Calculated properties

LiAlCl₄, 2D slab, at the lattice parameters of LiGaCl₄ / PBEsol / E_vac − E_CBM 3.28 eV
WCrO₆ (P2₁/m) / rev-vdW-DF2 / CBM effective mass 1.20 mₑ
Co₃Ni₃Cd₂N₂ (P4̄m2) / r2SCAN / calculated E_g 0.00 eV
AlBNP (P3m1) / PBEsol / lowest optical-branch frequency at the BZ center (negative for an imaginary mode) 178.2 cm⁻¹
alpha-Bi₂Se₃ / PBE+D3(BJ) / volume 28.1 A^3/atom [lab value: volume 28.38 Å³/atom (diffraction)]
NaNbS₃ (R3c) / PBEsol / calculated density 3.354 g/cm³ / mean NN distance 2.393 Å / lattice parameter a 6.658 Å / lattice parameter c 16.41 Å / Na-site bond length averaged over the 6 nearest neighbours 2.932 Å
Ba₂SrTi₃O₉ (Cmmm), [100] axis strained by +1.6%, remaining dimensions unchanged / rigid-ion Morse (force field) / energy difference ΔE with respect to the unstrained lattice 3.000 meV atom⁻¹ / longitudinal stress in uniaxial tension (+) or compression (−) 4.697 GPa
InAlSe₂Te (Cm), [100] axis strained by +1.5%, remaining dimensions unchanged / PBE+D3(BJ) / mean NN distance 2.624 Å / d_min(Te–first shell) 2.813 Å / maximum first-shell bond length around tellurium 3.321 Å
Al4P3As (P-4m2), +0.75% biaxial strain in the (001) plane / PBE / lowest optical-branch frequency at the BZ center (negative for an imaginary mode) 97.33 cm⁻¹ / average high-frequency dielectric constant 8.510 / directionally averaged long-wavelength refractive index 2.917
ZnAl2 (I4/mmm), at 4 GPa / r2SCAN / electronic DOS in a window of about ±0.2 eV centered on the Fermi energy 0.342 states/eV per atom / average band velocity magnitude at E_F 13.23 10⁵ m/s
α-LiH2N (I-4), -4.5% biaxial strain in the (110) plane / r2SCAN+D4 / volume 7.2 A^3/atom [lab value: unstrained LiH2N (I-4): volume 8.15 Å³/atom (diffraction)]
B1 SnC / LDA / elastic constant C44 128.1 GPa / polycrystalline Poisson's ratio ν (Hill average) 0.218 / aggregate compressional wave velocity V_P 5.948 km/s / S-wave velocity of the polycrystalline material 3.570 km/s / elastic Debye temperature θ_D 500.6 K
Hf2CSi (R-3m), +2% biaxial strain in the (0001) plane / PBE / volume 15.9 A^3/atom
RuNiCo2 (R3m) / PBE / calculated density 9.781 g/cm³ / mean NN distance 2.500 Å / lattice parameter a 2.571 Å / lattice parameter c 24.70 Å / Co-site bond length averaged over the 12 nearest neighbours 2.537 Å
LiMnInF₆ (P321) / PBE+U / formation energy per atom -2.96 eV/atom
ScInGa₂O₆ (R3), under uniaxial strain of -1.2% in the [11̄00] direction / PBEsol / volume 10.9 A^3/atom